Crystal, Space group, Case, experimental value, Method, Remark, Result
vanadium(II) fluoride, "Pmn2_1, #31", temperature: 300, -, r2SCAN+U, without scattering by spins, lattice thermal conductivity in its best direction at 300 K by the Boltzmann equation in r2SCAN+U 14.46 W/(m K); mean lattice thermal conductivity with one isotope of each element at 300 K by the Boltzmann equation in r2SCAN+U 7.60 W/(m K); lattice thermal conductivity along a at 300 K by the Boltzmann equation in r2SCAN+U 14.46 W/(m K); lattice thermal conductivity along b at 300 K by the Boltzmann equation in r2SCAN+U 3.07 W/(m K); lattice thermal conductivity along c at 300 K by the Boltzmann equation in r2SCAN+U 5.24 W/(m K)
Co6 Ga1 Ge5 Mg1, "P-6m2, #187", -, -, DFT-r2SCAN, -, volume 13.1 Å³/atom
Ag1 La1 O1 Te1, "R-3m, #166", -, -, TASK, -, calculated band gap 1.84 eV
copper disulfide, "Pa-3, #205", -, density 4.24 g/cm³ (pyrite type), DFT-r2SCAN, -, density 4.38 g/cm³; energy above competing phases 10 meV/atom; cohesive energy 3.45 eV/atom; states at Fermi level 0.48 per eV per atom
B1 Pt3 Sc1, "Cmm2, #35", -, -, anisotropic Eliashberg theory in r2SCAN, -, superconducting temperature by anisotropic Eliashberg theory in r2SCAN 0.8 K
Zr3N2, Pnma, -, -, "r2SCAN, from the optical spectrum", -, plasma energy of the free electrons 2.80 eV
N4 Si1 Ta3, "Pm-3m, #221", -, -, DFT-r2SCAN, -, root-mean-square Fermi velocity 9.60 10⁵ m/s; plasma frequency along a 8.95 eV; plasma frequency along b 8.95 eV; plasma frequency along c 8.95 eV
Al1 Br4 Cl2 Sc1, "C2, #5", -, -, r2SCAN+rVV10, -, formation energy -1.78 eV/atom
Cl4 Cs2 Ge1, "Pnma, #62", -, -, r2SCAN+rVV10, -, magnetic moment 0.00 μB/atom
C4 Nb1 Ti3, "I4/mmm, #139", -, -, DFT-r2SCAN, -, phonon-limited resistivity at 300 K along the best direction in r2SCAN 15.83 μΩ cm; ratio of the highest to the lowest resistivity by direction in r2SCAN 1.04; phonon-limited resistivity at 77 K by Ziman's formula in r2SCAN 0.89 μΩ cm; rise of the phonon-limited resistivity with temperature at 300 K in r2SCAN 0.503 % per K; Drude lifetime of the electrons at 300 K in r2SCAN 11.6 fs; plasma energy in r2SCAN 5.11 eV
Ba3 Bi5 Mg6 Sb1, "P-3m1, #164", "wavelength: 980, thickness: 1000, diameter: 20, bias: 1, gap: HSE06, bands: hse06", -, "HSE06, with r2SCAN's spin-orbit correction", -, calculated band gap in the photodiode 0.58 eV
nickel sesquioxide, "C2/m, #12", -, -, DFT-HSE06, -, largest atomic moment 1.68 μB; magnetisation 0.00 T; lead of parallel spins over the best other order -63 meV per magnetic atom
NaInCl2, Cm, -, -, r2SCAN+rVV10, -, change of the mean refractive index with pressure 55.68 10⁻³ per GPa; largest stress-optic coefficient 89.65 per TPa; largest acousto-optic figure of merit for longitudinal sound 163.43 10⁻¹⁵ s³/kg; largest Brillouin figure n⁷p²/ρv 940 10⁻⁹ m² s/kg
AgZnInF6, R3, -, -, DFT-HSE06, -, calculated least direct gap 4.35 eV
Ruddlesden-Popper Sr3Hf2O7, "Cmc2_1, #36", -, -, DFT-r2SCAN, -, volume 14.6 Å³/atom
NbBO4, I41/amd, "temperature: 300, mass of: B, mass: 28.1", -, "Boltzmann equation in the hybrid HSE06, with B's mass set to 28.1", -, "mean lattice thermal conductivity at 300 K by the Boltzmann equation in HSE06, with one element's mass changed 38.66 W/(m K); lattice thermal conductivity in its best direction at 300 K by the Boltzmann equation in HSE06, with one element's mass changed 48.10 W/(m K); lattice thermal conductivity in its worst direction at 300 K by the Boltzmann equation in HSE06, with one element's mass changed 33.95 W/(m K); ratio of the best direction's lattice thermal conductivity to the worst's at 300 K by the Boltzmann equation in HSE06, with one element's mass changed 1.42; mean lattice thermal conductivity with one isotope of each element at 300 K by the Boltzmann equation in HSE06, with one element's mass changed 39.10 W/(m K); mean width of the phonons, as a share of their frequency, at 300 K by the Boltzmann equation in HSE06, with one element's mass changed 0.63 %"
Cd3 Cs2 Se6 Sn1, "C2/c, #15", -, -, r2SCAN+rVV10, -, volume 33.1 Å³/atom
gamma-Zn3(PO4)2, P21/c, -, Zn3(PO4)2 (C2/c): volume 12.80 Å³/atom (diffraction), DFT-r2SCAN, -, volume 12.3 Å³/atom
Nb7 O9 Ti2, "P4/mmm, #123", -, -, "r2SCAN+U, with independent particles", -, film's extinction coefficient k at 365 nm 2.28; film's refractive index n at 365 nm 1.91
Cu1 Hg3 O4, "C2/c, #15", -, -, r2SCAN+U, -, bulk modulus 81 GPa
RbK2InAs2, Cmce, -, -, r2SCAN+rVV10, -, formation energy -0.58 eV/atom
Li4In3AlSi4, P-43m, -, -, G0W0 with spin-orbit coupling, -, calculated band gap 0.76 eV
NaGeSi2As3, P63, -, -, DFT-r2SCAN, -, shear modulus 30 GPa; Young's modulus 75 GPa
La2ZnO2, I4/mmm, -, -, DFT-r2SCAN, -, density 5.69 g/cm³; energy above competing phases 92 meV/atom; cohesive energy 5.49 eV/atom; states at Fermi level 0.50 per eV per atom
Ba1 Mg2 Zn4, "I4/mmm, #139", -, -, "r2SCAN, from the optical spectrum", -, plasma energy of the free electrons 4.34 eV
Ni20 P6 Ti3, "Fm-3m, #225", -, -, DFT-r2SCAN, -, density 7.59 g/cm³; energy above competing phases 27 meV/atom; cohesive energy 4.91 eV/atom; states at Fermi level 0.65 per eV per atom
Ga1 Ge2 Ni3, "P6/mmm, #191", -, -, DFT-r2SCAN, -, magnetic moment 0.00 μB/atom
H2 Mg1 O2 Sr2, "I4/mmm, #139", -, -, DFT-HSE06, -, calculated band gap 4.32 eV
B2 Fe1 O4, "I-42d, #122", -, -, r2SCAN+U, -, bulk modulus 178 GPa
Ba1 Cu2 Ge1 O4, "I4_1/acd, #142", (103) face, -, r2SCAN+U, perhaps lowered by a distortion, surface energy 0.45 J/m2
BaCr5S8, C2/m, -, -, DFT-r2SCAN, the magnetic order is undecided, largest atomic moment 2.90 μB; magnetisation 0.00 T; size of the spin polarisation at Fermi level 0.00 %; lead of parallel spins over the best other order -11 meV per magnetic atom
B2 O6 V1 Zr1, "R-3, #148", temperature: 300, -, DFT-r2SCAN, -, share of the heat-carrying phonons' scattering that is by four-phonon collisions at 300 K by the Boltzmann equation in r2SCAN 3.5 %; free path beyond which half of the heat is carried at 300 K by the Boltzmann equation in r2SCAN 42.5 nm